Computed values

Compound	Space group	Case	Theory	Compression modulus [GPa]	measured
orthorhombic InGaAsP	Pmm2	-	PET-OMAD-S (machine-learned potential)	64	-
BaMg2Bi2	P-3m1	-	SevenNet-l3i5 (machine-learned potential)	32	-
cubic platinum	Fm-3m	-	LAK	208	bulk modulus 278.3 GPa (fcc)
diamond-cubic germanium	-	-	GFN1-xTB (tight binding)	69	bulk modulus 77 GPa (diamond cubic)
orthorhombic Pt3Zn5	Pmm2	-	MACE-MPA-0 (machine-learned potential)	133	-
B1 aluminum nitride	-	under 10 GPa	MACE-MPA-0+D3(BJ) (machine-learned potential)	302	AlN (Fm-3m) at ambient pressure: bulk modulus 295 GPa (powder, diamond anvil cell equation of state)
Sc2InN3	P-3m1	-	optB86b-vdW	196	-
orthorhombic Mn3Fe3Ga2	Amm2	-	SevenNet-0 (machine-learned potential)	94	-
tetragonal FeCo3PtNi3	P-4m2	-	MACE-MPA-0 (machine-learned potential)	203	-
Ta4AlTe4Se4	F-43m	-	MACE-MPA-0 (machine-learned potential)	63	-
Ti	P6/mmm	-	PET-MAD-S 1.6 (machine-learned potential)	103	bulk modulus 111 GPa (polycrystal, resonant ultrasound)
orthorhombic SnGe2SiO8	Imm2	-	PBEsol	228	-